Calculated properties

When orthorhombic Co1 Cu1 Pt2 (Pmmm) is calculated with PBEsol, the near-Fermi-level density of states (DOS, window half-width ≈ 0.4 eV) is 0.947 states/eV per atom, the spin polarization near the Fermi level is -48.01 % and the largest local magnetic moment (spin contribution) is 2.002 Bohr magnetons.
When coloradoite (mercury(II) telluride) is calculated with PBE, the lattice parameter a is 6.645 Å, the density is 7.429 g/cm3, the mean NN distance is 2.877 Å and the closest atom–atom distance is 2.877 Å. When it is measured, a = 6.429 Å (sphalerite, 298 K) and the density is 8.079 g/cm³ (single crystal, 290 K).
We ran PBE on the V_{Al} (q = 0) defect (site 3 of 5) in trigonal Al10 Mo1 W1 (P312) (48-atom cell, chemical potentials of the pure elements) (remark: doubtful: it includes the strain energy of another functional's geometry) and found that its E_f is 1.89 eV.
When the tetragonal Al1 Co1 Nb1 Ru1 (110) surface (P4mm) (4.3-Å-thick slab) is calculated with r2SCAN, the vacuum work function is 4.62 eV.
When SiGe3C4 (P-43m) is calculated with HSE06@PBE, the computed band gap is 2.52 eV.
When the cubic red copper oxide (111) surface (Pn-3m) (5.0-Å-thick slab) is calculated with PBE, the ionization potential (IP) is 5.23 eV. Measurements on it find an ionisation energy of 5.54 eV (cuprite, simple cubic, (111) face, 300 K, photoemission with 6 eV laser light).
When cubic As4 Cd1 Li4 Zn3 (P-43m) is calculated with PBE+D3(BJ)+U, the computed band gap is 0.94 eV.
We ran EAM (force field) on rhombohedral Co2 Ni1 Pd1 (R-3m) (remark: without LO-TO splitting) and found that its highest phonon wavenumber at q = 0 (without LO–TO splitting) is 307 cm^-1.
We ran MACE-MPA-0 (machine-learned potential) on the orthorhombic Fe1 Mn2 Sn1 (100) surface (Ama2) (6.4-Å-thick slab) and found that its surface energy γ is 1.27 J/m2.
When Cl substituting for S (next to 3 Mo) in MoVS4 (P-6m2) (1 in 16) is calculated with SevenNet-l3i5 (machine-learned potential) (remark: doubtful: it includes the strain energy of another functional's geometry), the ΔE_sub is 0.34 eV.
When the orthorhombic Se4 Sn1 Ti1 (110) surface (Imma) (5.2-Å-thick slab) is calculated with PBEsol, the surface energy γ is 0.31 J/m2.
We ran PBEsol on rhombohedral Cd3 Mg1 O8 Zn4 (R-3m) and found that its atomic volume is 11.0 Å³ per atom.